Computed values

* hexagonal GST-147: r2SCAN+rVV10 theoretical band gap E_g 0.37 eV [measured: GeSb4Te7 (amorphous): optical gap 0.5 eV (film, optical transmission)]
* K₂CuFeH₆ (P4/mmm, #123): PBEsol density of states within about 0.2 eV of the Fermi energy 0.445 states/eV per atom, spin polarisation near the Fermi level -78.76 %, largest single-site spin moment (m_max) 1.778 Bohr magnetons
* CrSi2-type tantalum digermanide: PET-OMat-S (machine-learned potential) formation energy from the elements -0.23 eV atom⁻¹
* Mg₄Zn₃O₇ (R3̄m, #166), ε_[11̄00] = +3%, uniaxial: rigid-ion Morse (force field) volume 9.5 A^3/atom
* Ti2VCN2 (C2/m), C2/m order: PBE volume 9.5 A^3/atom
* CrFeB8 (C2/m): PBE unit-cell edge length a 7.114 Å, lattice constant b 2.952 Å, length of lattice vector c 7.096 Å, density 4.378 g/cm³, mean nearest-neighbor separation 1.782 Å, β (conventional cell) 98.45 degrees
* Mg₂HgZn₃S₆ (P3m1, #156): MACE-MPA-0+D3(BJ) (machine-learned potential) G_VRH 21.96 GPa, Young's modulus (Voigt–Reuss–Hill average) 59.33 GPa, c11 96.87 GPa, c12 54.68 GPa, c13 44.30 GPa, c33 116.9 GPa
* Cd₂Ga₂O₅ (P3̄m1, #164), under 4 GPa: rev-vdW-DF2 ΔV/V_0 -4.192 %
* beta-quartz silica, (0001)-plane biaxial strain: +3%, cell clamped out of plane: PBEsol theoretical smallest valence-to-conduction band gap at the same k-point 5.414 eV [measured: unstrained SiO2 (P42/mnm): optical gap 8.75 eV (single crystal, 290 K, optical absorption threshold)]
* HfSnTe₄ (P4/mmm, #123), under 1 GPa: MACE-MPA-0 (machine-learned potential) volume 30.5 A^3/atom
* Ni4BC (I422): PBEsol unit-cell edge length a 4.836 Å, length of lattice vector c 4.314 Å, density 8.480 g/cm³, mean nearest-neighbor separation 2.087 Å
* NbWC₂ (Pmm2, #25): r2SCAN density 11.35 g/cm³, mean nearest-neighbor separation 2.211 Å, unit-cell edge length a 2.853 Å, lattice constant b 2.977 Å, length of lattice vector c 5.180 Å, mean Nb-site bond distance (CN = 6) 2.264 Å
* K₂Ag₂SeTe (P4mm, #99), ε_[001] = +0.8%, uniaxial: HSE06@PBE theoretical band gap E_g 1.41 eV
* InGa₂N₃ (Cm, #8): PBE0@PBE theoretical smallest valence-to-conduction band gap at the same k-point 2.202 eV
* Ta₄WMo₃N₈ (C2/m, #12): PET-OMat-S (machine-learned potential) lowest optical-branch frequency at the BZ center (negative for an imaginary mode) 59.13 1/cm
* 4Hb-TaSe2 (P63/mmc): PBEsol (remark: doubtful: it includes the strain energy of another functional's geometry) formation energy from the elements -0.83 eV atom⁻¹